First-principles data

At the DFT-PBE level, Cr₂CO in P6̄m2 (remark: doubtful) shows an atomic volume of 8.5 Å3/atom.

According to DFT-r2SCAN, HfSi₂CGe₂ in P3m1 (remark: doubtful: it includes the strain energy of another functional's geometry) has an enthalpy of formation of 0.23 eV per atom.

At the PBE+D3(BJ) level, hcp Cu in P63/mmc (-0.8% biaxial strain in the (0001) plane) shows a DOS within ~0.2 eV of EF of 0.323 states/eV per atom, a Fermi velocity averaged over the Fermi surface of 10.01 10⁵ m/s and a strain-induced change in total energy of 2.061 meV per atom.

At the DFT-PBEsol level, MgZn2S2Se in Imm2 (on the lattice of CdZn2S2Se) shows a me* of 0.16 m_0.

According to r²SCAN+rVV10, PdPt₂Ni₂ in Imm2 (constrained to the CoPt₂Ni₂ lattice) has a DOS within ~0.2 eV of EF of 1.004 states/eV per atom, a near-EF spin polarization of -59.30 % and a maximum spin magnetic moment on a single atom of 0.921 Bohr magnetons.

According to DFT (LDA), AuInSn3 in Cc (remark: doubtful: it includes the strain energy of another functional's geometry) has an enthalpy of formation of -0.08 eV per atom.

According to DFT-PBE, Hf₂VCN₂ in Immm (+2.4% equibiaxial strain in (001)) (remark: doubtful) has an atomic volume of 11.5 Å3/atom.

According to DFT (LDA), SnCdS₂ in P4mm (remark: doubtful) has a DOS within ~0.2 eV of EF of 0.158 states/eV per atom.

At the PET-OMat-S (machine-learned potential) level, ordered Zr₀.₈Ti₀.₂N in R3̄m shows a bulk modulus B of 240 GPa.

According to SevenNet-l3i5 (machine-learned potential), La₂LuAlO₆ in R3̄ (remark: doubtful: the cell is unstable against strain in DFT) has a shear modulus (VRH average) of 61.24 GPa, a Young's modulus (Voigt–Reuss–Hill average) of 162.8 GPa, a stiffness matrix element C11 of 271.1 GPa, a stiffness matrix element C12 of 125.7 GPa, a stiffness matrix element C13 of 97.73 GPa and a stiffness matrix element C33 of 250.9 GPa.

According to DFT-PBEsol, MoPtNi in Imm2 (-2% uniaxial strain along [001]) has a first-shell Pt bond distance (max.) of 2.695 Å and an avg. transverse strain εT of 0.643 %.

At the PET-MAD-S 1.6 (machine-learned potential) level, ordered Hf₀.₃₇₅Ti₀.₆₂₅Si in Pm shows an atomic volume of 15.7 Å3/atom.

At the DFT (LDA) level, Ba2ZrTiO6 in P4/mmm (+1.2% uniaxial strain along [100]) shows a computed energy band gap of 2.16 eV. As measured, unstrained Ba2ZrTiO6 (alloy, Pm-3m) has a band gap of 3.3 eV (diffuse reflectance).

At the DFT-PBEsol level, Zn2Mn3O5 in I4/mmm (on the lattice of Cd2Mn3O5) shows a computed energy band gap of 0.00 eV.

According to DFT-PBEsol, Ca₂Bi₂O₅ in P2₁/c has an enthalpy of formation of -2.03 eV per atom.

At the DFT-PBE level, Ni3Fe in I4/mmm (+1.5% uniaxial strain along [110]) shows a computed energy band gap of 0.00 eV.

According to SevenNet-l3i5 (machine-learned potential), ZrWN2 in P-6 has an enthalpy of formation of -0.82 eV per atom.

According to SevenNet-l3i5 (machine-learned potential), KMoS₂ in P1̄ (remark: doubtful) has an atomic volume of 19.9 Å3/atom.

At the DFT-PBEsol level, InGa3Al2N6 in Cm (+2% uniaxial strain along [010]) shows an atomic volume of 11.8 Å3/atom.

According to DFT-PBE, ordered Cs₂Hf₀.₅Ti₀.₅Cl₆ in R3̄m has a lowest zone-center optical phonon frequency (negative if imaginary) of 22.20 1/cm.

At the DFT (LDA) level, TaSF₂ in P4/mmm (+1% equibiaxial strain in (001)) shows a DOS within ~0.2 eV of EF of 0.440 states/eV per atom, a Fermi velocity averaged over the Fermi surface of 5.245 10⁵ m/s, a strain-induced change in total energy of 3.805 meV per atom and a mean in-plane normal stress in the tension-positive convention of 3.059 GPa.

According to DFT (LDA), ordered MoS₀.₂₅Se₁.₅Te₀.₂₅ in Pm (remark: doubtful) has a me* of 0.79 m_0.

According to SevenNet-0 (machine-learned potential), MnFeNi₆ in P4/mmm (+0.75% equibiaxial strain in (001)) has an atomic volume of 11.2 Å3/atom.

At the PET-OMAD-S (machine-learned potential) level, NbSiC₂ in P3m1 (P3m1 configuration, 38% heteroatomic pairs) shows an atomic volume of 12.2 Å3/atom.

According to DFT-PBEsol, Pb2ZrTiO6 in R3m has a me* of 1.19 m_0.

At the MACE-MPA-0+D3(BJ) (machine-learned potential) level, Cd₃S₂Se in C2 (remark: doubtful) shows an atomic volume of 20.9 Å3/atom.

At the DFT-r2SCAN level, Li₃CaMnN₃ in R3̄ shows a me* of 1.66 m_0.

According to DFT (LDA), Hf2TiSiO8 in I-4m2 (+2% biaxial strain in the (001) plane, other dimensions held) has an average nearest-neighbor distance ⟨dNN⟩ of 1.790 Å, a shortest Ti–neighbor distance in the first coordination shell of 1.789 Å and a first-shell Ti bond distance (max.) of 1.789 Å.

At the HSE06@PBE level, cubic tungstia (+2% axial strain along [001] at fixed cross-section) shows a computed energy band gap of 2.10 eV. In the lab, unstrained WO3 (P21/c) shows a band gap of 2.7 eV (indirect).

At the PET-OMat-S (machine-learned potential) level, ordered Sn₀.₂₅Si₀.₂₅Ge₀.₅ in P3m1 (+1.6% equibiaxial strain in (0001)) shows an atomic volume of 26.5 Å3/atom.

At the DFT (LDA) level, ordered W₀.₇₅Mo₀.₂₅HfSi₂ in Pm shows a DOS within ~0.4 eV of EF of 0.568 states/eV per atom.

According to DFT-PBE, PtPdSi₂ in Pmc2₁ (-2% equibiaxial strain in (001)) has a strain-induced change in total energy of 9.982 meV per atom and a mean in-plane normal stress in the tension-positive convention of -5.024 GPa.